Computed values

## HfSnSi2O8 [P3, trigonal], at a pressure of 4 GPa
LAK results
calculated minimum direct energy gap: 4.050 eV

## SnGeSi3 [R3m], +2% biaxial strain in the (0001) plane, other dimensions held
GFN1-xTB (tight binding) results
energy difference ΔE with respect to the unstrained lattice: 8.237 meV/atom
mean in-plane stress (negative in compression): 2.646 GPa

## GaBN2 [P-4m2, tetragonal]
PBEsol results
bulk modulus B0: 264 GPa

## hexagonal BN
LDA (VWN) results
remark: doubtful
reciprocal of the direction-averaged inverse hole effective mass: 0.907 m₀

## HfZr3O8 [P-4m2, tetragonal], +0.8% strain applied along the [110] axis
r²SCAN results
conduction-band effective mass: 0.89 m₀

## Pb7S4Se3 [R-3m], +0.75% uniaxial strain along [0001]
PBE results
reciprocal of the direction-averaged inverse hole effective mass: 0.140 m₀
energy difference ΔE with respect to the unstrained lattice: 0.236 meV/atom
σ_uniaxial (tensile > 0): 0.378 GPa

## WTiV2O8 [Pm, monoclinic]
r²SCAN results
net magnetic moment μ: 0.28 μ_B/atom

## SiSb [P6/mmm, hexagonal]
WC results
calculated band gap Eg: 0.00 eV

## Ge3N4 [I-43d, cubic]
PBEsol results
remark: without LO-TO splitting
highest phonon wavenumber at q = 0 (without LO–TO splitting): 834 1/cm
measured: Ge3N4 (Fd-3m): highest zone-centre phonon 856 cm⁻¹ (powder, Raman spectroscopy)

## SrMgSeTe [R3m, rhombohedral]
revPBE+D3(BJ) results
formation enthalpy: -1.54 eV atom⁻¹

## WSTe [Cm, monoclinic], -2.4% strain applied along the [100] axis
LDA results
calculated minimum direct energy gap: 1.293 eV

## Sc4In3N7 [C2/m, monoclinic], +2% strain applied along the [010] axis
PBE results
reciprocal of the direction-averaged inverse hole effective mass: 0.466 m₀
energy difference ΔE with respect to the unstrained lattice: 3.217 meV/atom
σ_uniaxial (tensile > 0): 4.107 GPa

## TiSiC2 [P6_3mc, hexagonal]
PBEsol results
remark: without LO-TO splitting
highest phonon wavenumber at q = 0 (without LO–TO splitting): 797 1/cm

## Sn2TaNb3Ge4Sb2 [I4mm, tetragonal]
SevenNet-l3i5 (machine-learned potential) results
second-order elastic constant C44: 66.32 GPa
polycrystalline Poisson's ratio ν (Hill average): 0.302
speed of sound (longitudinal, polycrystalline): 4.880 km s⁻¹
transverse elastic wave velocity in the polycrystal: 2.598 km s⁻¹
elastic-constant Debye temperature TD: 323.5 K

## AlBAsSb [R3m]
PET-OMAD-S (machine-learned potential) results
average volume per atom: 20.5 A^3/atom

## Be [P6_3/mmc, hexagonal], at a pressure of 8 GPa
PET-OMAD-S (machine-learned potential) results
lowest optical phonon frequency at Γ (imaginary shown as negative): 482.5 1/cm

## Li8SnO6 [R-3, rhombohedral]
PBEsol results
formation enthalpy: -1.95 eV atom⁻¹

## BaCdSnH2 [P3m1, trigonal]
MACE-MPA-0 (machine-learned potential) results
average volume per atom: 21.1 A^3/atom

## MnFe2 [Cmmm, orthorhombic], +1.5% equibiaxial strain in (001)
MEAM (force field) results
average volume per atom: 12.1 A^3/atom

## NaCrO2 [C2/m, monoclinic], +3% strain applied along the [001] axis
PBE results
net magnetic moment μ: 0.00 μ_B/atom

## ScAlN2 [P3m1]
PBE results
average volume per atom: 12.5 A^3/atom

## Pb5TiV4O15 [Cmm2, orthorhombic]
PBE+U results
net magnetic moment μ: 0.00 μ_B/atom

## Cu3In2AlO6 [C2/m]
AM05 results
remark: without LO-TO splitting
highest phonon wavenumber at q = 0 (without LO–TO splitting): 686 1/cm

## In2GaAlO6 [R3, rhombohedral]
MACE-MPA-0+D3(BJ) (machine-learned potential) results
second-order elastic constant C44: 77.72 GPa
polycrystalline Poisson's ratio ν (Hill average): 0.291
speed of sound (longitudinal, polycrystalline): 6.637 km s⁻¹
transverse elastic wave velocity in the polycrystal: 3.603 km s⁻¹
elastic-constant Debye temperature TD: 541.8 K